## Pt2Al [Pnma], spin-unpolarized
r2SCAN results
formation energy: -0.91 eV per atom
experiment: Pt2Al (Pmma): formation enthalpy -264 kJ/mol (quoted from the de Boer 1988 and Pretorius 1991 compilations)

## Cu3ZnO4 [P-1]
r2SCAN results
volume: 11.1 Å³ per atom

## Y2Zr2O2N2I3F [P21/m]
diffusion Monte Carlo on cohesion (with LDA's fixed nodes) results
cohesive energy by diffusion Monte Carlo: 6.03 eV per atom

## Ba2NiO4 [I4/mmm]
r2SCAN results
density: 6.48 g/cm³
energy above competing phases: 100 meV/atom
cohesive energy: 4.96 eV/atom
states at Fermi level: 0.65 per eV per atom

## NiFeInO4 [Pc]
r2SCAN+U results
formation energy: -1.57 eV per atom

## Mn2Pd [Cmmm]
r2SCAN results
largest atomic moment: 4.09 μB
magnetisation: 0.00 T
size of the spin polarisation at Fermi level: 0.00 %
lead of parallel spins over the best other order: -166 meV per magnetic atom

## SrYAlTiO6 [P21]
r2SCAN results
density: 5.24 g/cm³
cohesive energy: 6.64 eV/atom

## LaTh4N5 [I4/m]
r2SCAN results
bulk modulus: 174 GPa